{"formula": "Li₂IBr", "sg": "P4/mmm", "xc": "DFT-r2SCAN", "C33 [GPa]": 43.02, "C44 [GPa]": 16.77, "polycrystalline Poisson's ratio ν (Hill average)": 0.232, "polycrystalline longitudinal elastic wave velocity v_l [km s⁻¹]": 3.436, "transverse elastic wave velocity in the polycrystal [km s⁻¹]": 2.030, "Debye temperature from elastic wave velocities [K]": 231.2}
{"formula": "Ga5SbSe2Te7", "sg": "P3m1", "xc": "DFT (LDA)", "average volume per atom [Å^3/atom]": 25}
{"formula": "TaNbP2", "sg": "Pc", "case": "+1% biaxial strain in the (001) plane", "xc": "PET-OMat-S+D3(BJ) (machine-learned potential)", "average volume per atom [Å^3/atom]": 16}
{"formula": "CaMgBiF", "sg": "P4/nmm", "xc": "PET-MAD-S 1.6 (machine-learned potential)", "E_form [eV/atom]": -1.9}
{"formula": "Ba₂ZrTiO₆", "sg": "Amm2", "case": "+2% biaxial strain in the (100) plane", "lab value": "unstrained Ba2ZrTiO6 (alloy, Pm-3m): band gap 3.3 eV (diffuse reflectance)", "xc": "RPBE", "calculated band-gap energy [eV]": 3.0}
{"formula": "Ga₄Al₃As₇", "sg": "Cm", "case": "-1.2% biaxial strain in the (100) plane", "xc": "DFT (LDA)", "average volume per atom [Å^3/atom]": 22}
{"formula": "HfSiO4", "sg": "I41/amd", "case": "+3.6% uniaxial strain along [100]", "xc": "DFT-PBE", "remark": "doubtful", "directionally averaged hole effective mass (harmonic mean) [m_e]": 2.381}
{"formula": "LaNiZnSi", "sg": "Cmmm", "xc": "DFT-r2SCAN", "density of states within about 0.2 eV of the Fermi energy [states/eV per atom]": 0.721}
{"formula": "Ga₃N₂P", "sg": "P3m1", "case": "-2% biaxial strain in the (0001) plane", "xc": "DFT-PBE", "average volume per atom [Å^3/atom]": 14}
{"formula": "α-MnTe", "case": "+0.8% biaxial strain in the (0001) plane", "lab value": "unstrained MnTe (P63/mmc): volume 25.25 Å³/atom (diffraction)", "xc": "SevenNet-0 (machine-learned potential)", "remark": "doubtful: it relaxed to a cell whose proportions differ from the given one's by over 8%", "average volume per atom [Å^3/atom]": 23}
{"formula": "Ge₂C₃", "sg": "R3m", "xc": "optB88-vdW", "density of states within about 0.2 eV of the Fermi energy [states/eV per atom]": 0.154}
{"formula": "Pb₃GeSSe₂Te", "case": "nanosheet", "xc": "DFT-PBE", "remark": "doubtful", "conduction-band effective mass [m_e]": 0.15}